Simulation summary

* Mg2SeTe [I-42d], +1.5% biaxial strain in the (100) plane, other dimensions held: evGW0@PBEsol theoretical bandgap 3.49 eV
* BiHgCsF6 [P312]: HISS stiffness matrix element C33 17.46 GPa, stiffness matrix element C44 7.87 GPa, Poisson's ratio (Hill) 0.368, polycrystalline P-wave velocity 2.394 km/s, aggregate shear-wave velocity VS 1.093 km/s, θD^el 128.2 K
* W2NbTaC2 [P3m1]: PBEsol formation enthalpy -0.38 eV/atom
* orthorhombic tridymite (SiO2) [C2221], +1.6% uniaxial strain along [100], other dimensions held: M06-SX theoretical Eg (direct) 7.890 eV; vs lab value: unstrained SiO2 (P42/mnm): optical gap 8.75 eV (single crystal, 290 K, optical absorption threshold)
* Sn2Ge3S2Te3 [Cm], -1% uniaxial strain along [100]: HSE06 average Poisson strain 0.175 %
* GaAl3Co4Ge4 [I4mm]: AM05 net spin moment 0.11 Bohr magnetons per atom
* SnAg5Sb [P4/mmm]: vdW-DF3-opt1 electronic DOS in a window of about ±0.2 eV centered on the Fermi energy 0.290 states/eV per atom
* SnZn2SiO6 [R3]: PBEsol (remark: without LO-TO splitting) highest Γ-point phonon frequency 743 1/cm
* hexagonal ZnTe [P63mc], +3.38% shear strain between [0001] and [1-100]: HSE06 theoretical Eg (direct) 2.221 eV; vs lab value: ZnTe (P63mc): band gap 2.3 eV (nanostructure, micro-photoluminescence of single nanowires at room temperature)
* hexagonal close-packed Zn, started as Cmcm: r2SCAN ab-plane electron-phonon resistivity at 300 K 5.923 μΩ cm, phonon contribution to the c-axis resistivity at 300 K 6.967 μΩ cm, electron-phonon coupling constant λ 0.461, electron mean free path λ (300 K) 16.38 nm; vs lab value: resistivity 5.9 μΩ cm (hexagonal, single crystal, in the basal plane, 298 K), resistivity 6 μΩ cm (along c, heading says room temperature, text says near 0 C), electron–phonon coupling constant 0.38 (hcp)
* AlGa2NP2 [P3m1], +2% biaxial strain in the (0001) plane: TM (remark: doubtful: the result may have an error that comes from the set-up or the analysis) E_strained − E_unstrained 11.32 meV per atom
* half-Heusler CoTiAs: MS2 volume per atom 14.3 Å³ per atom